Task: estimate the LDA result for chromium disulfide (CrS₂) (#205) (remark: doubtful: it includes the strain energy of another functional's geometry).
Answer: formation energy -0.65 eV/atom

Q: What does rev-vdW-DF2 give for 1T-tantalum disulfide (#164) (-1.5% [112̄0] uniaxial strain)?
A: The density of states within about 0.2 eV of the Fermi level is 0.475 states/eV per atom, the mean Fermi velocity is 5.487 10⁵ m/s, the energy relative to the unstrained cell is 2.296 meV/atom and the uniaxial stress, positive in tension is -2.562 GPa.

Q: What does PBEsol+DMFT give for V2FeGaN (P4/mmm)?
A: The calculated band gap is 0.00 eV.

Q: What does PBEsol give for Na₂CoNiO₄ (#12) (shear strain of +5.4% between the [100] and [010] directions)?
A: The mean distance to the nearest neighbour is 1.989 Å, the shortest distance from Co to its first shell of neighbours is 1.907 Å and the longest distance from Co to its first shell of neighbours is 1.919 Å.

Q: What does MACE-MPA-0 (machine-learned potential) give for TaNbMo₂ (#47) (-1% (010) biaxial strain) (remark: without LO-TO splitting)?
A: The highest zone-center phonon frequency is 238 cm-1.

Task: estimate the r²SCAN result for Ca₂Pt₂Zn (#71).
Answer: bulk modulus 88 GPa

Q: What does OFR2 give for Fe5PtPdNi (Amm2) (remark: doubtful: it includes the strain energy of another functional's geometry)?
A: The formation energy is -0.04 eV/atom.

Task: estimate the r²SCAN result for Cu2HgTiSe2Te2 (C2).
Answer: density 6.275 g/cm³, mean distance to the nearest neighbour 2.499 Å, lattice constant a 13.18 Å, lattice constant b 5.955 Å, lattice constant c 5.944 Å and β of the conventional cell 116.5 °

Q: What does LDA give for NaClF₆ (#166)?
A: The hole mass (harmonic mean over directions) is 3.358 m_e.

Q: What does PET-MAD-S 1.6+D3(BJ) (machine-learned potential) give for C2H9N4O4As (Cc) (at 1.5 GPa)?
A: The lowest optical phonon at the zone centre (negative if imaginary) is 43.23 cm⁻¹.

Q: What does r²SCAN give for FeRhPtNi (#47)?
A: The calculated band gap is 0.00 eV.

Q: What does r2SCAN+D3(BJ) give for C₆Al₂Cl₁₀N₂S₄ (#2) (at p = 1.5 GPa)?
A: The lattice constant a is 6.720 Å, the lattice constant b is 6.964 Å, the lattice constant c is 11.28 Å, the density is 2.204 g/cm³, the mean distance to the nearest neighbour is 1.758 Å and the shortest distance from N to its first shell of neighbours is 1.338 Å.
In experiments on C6Al2Cl10N2S4 (P-1), a = 7.202, b = 7.229, c = 11.284 Å (293 K, X-ray diffraction, on the paper's own axes).

Task: estimate the rigid-ion Morse (force field) result for Ba₂TiSnO₆ (#123) (P4/mmm-ordered, unlike-pair fraction 33%).
Answer: energy relative to the Fm-3m order 6.857 meV/atom

Q: What does MACE-MPA-0 (machine-learned potential) give for K2TaBr6 (Fm-3m)?
A: The formation energy is -1.45 eV/atom.

Task: estimate the HSE06 result for BeAg2TiTe4 (Ama2).
Answer: calculated band gap 1.17 eV

Task: estimate the HSE06 result for ScAgAlSn (Pmmm).
Answer: volume 19.5 Å³/atom

Task: estimate the PBEsol+D3 result for AgSeO2F (P21/m).
Answer: calculated smallest direct gap 2.389 eV

Q: What does PBEsol give for thorium diselenide (ThSe₂) (#129)?
A: The formation energy is -1.65 eV/atom.

Q: What does PBEsol give for AgSbTe2 (Cmmm)?
A: The density of states within about 0.2 eV of the Fermi level is 0.410 states/eV per atom and the mean Fermi velocity is 8.018 10⁵ m/s.

Q: What does evGW0@PBEsol give for Cs₂InBiBr₆ (#225) (+1% (001) biaxial strain)?
A: The calculated smallest direct gap is 1.773 eV.

Q: What does PET-MAD-S 1.6 (machine-learned potential) give for Rb2NaZnF6 (Fm-3m) (remark: without LO-TO splitting)?
A: The highest zone-center phonon frequency is 457 cm-1.

Q: What does PBEsol give for Mg₂Cd₃S₄Se (#119)?
A: The static dielectric constant is 8.5.

Task: estimate the PET-OMat-S (machine-learned potential) result for TaWSi3C5 (P3m1).
Answer: elastic constant C44 33.09 GPa, Poisson's ratio (Hill average) 0.335, longitudinal speed of sound in a polycrystal 6.507 km/s, transverse speed of sound in a polycrystal 3.239 km/s and elastic Debye temperature 476.1 K

Task: estimate the r2SCAN+D3(BJ)-ATM result for C₆H₁₄N₄O₄Se₂ (#2) (remark: doubtful).
Answer: hole mass (harmonic mean over directions) 1.968 m_e